First-principles data

| Crystal | Space group | Case | Theory | Remark | Result | experiment |
|---|---|---|---|---|---|---|
| the gas-phase reaction ReCp(CO)2(NMe3) → ReCp(CO)(NMe3) + CO | - | - | a collision-limit estimate on ωB97M(2)//PBE0-D3(BJ) | not checked against measurements | upper-limit estimate of log10(k$_{∞}$ / s⁻¹) at T = 200 °C -10.9; upper-limit estimate of log10(k$_{∞}$ / s⁻¹) at T = 300 °C -5.7; upper-limit estimate of log10(k$_{∞}$ / s⁻¹) at T = 400 °C -2.1 | - |
| reaction CF$_{3}$CH$_{2}$CH$_{3}$(g) → CH$_{3}$CHCF$_{3}$(g) + H(g) | - | parent molecule: 1,1,1-trifluoropropane | CCSD(T)//ωB97X-D3(BJ) | not checked against measurements | bond dissociation energy (BDE) at 0 K 4.31 eV | - |
| A-lanthana | - | Ge-on-La substitution (GeLa), minimum-energy configuration at every charge state | HSE06 | not checked against measurements | ΔE$_{f}$ (q = -1, E$_{F}$ = E$_{VBM}$) at a hydrostatic volume change ΔV/V$_{0}$ = -1.5% 50 meV; ΔE$_{f}$ (q = -1, E$_{F}$ = E$_{VBM}$) at a hydrostatic volume change ΔV/V$_{0}$ = +1.5% -69 meV; strain-induced shift in formation energy under -2% in-plane biaxial strain on (001), q = -1, E$_{F}$ = E$_{VBM}$ -71 meV; strain-induced shift in formation energy under +2% in-plane biaxial strain on (001), q = -1, E$_{F}$ = E$_{VBM}$ -180 meV; formation energy at -1% strain under [100] uniaxial stress relative to the unstrained crystal, charge state -1, energetically most favourable orientation, Fermi level at the valence band maximum -42 meV; formation energy at +1% strain under [100] uniaxial stress relative to the unstrained crystal, charge state -1, energetically most favourable orientation, Fermi level at the valence band maximum -37 meV | - |
| ditantalum nitride | P-31m | - | optB88-vdW//rev-vdW-DF2 | not checked against measurements | ΔE$_{f}$ -1.0 eV per atom | formation enthalpy -270.7 kJ/mol, or -0.9352 eV/atom (298.15 K, combustion bomb calorimetry) |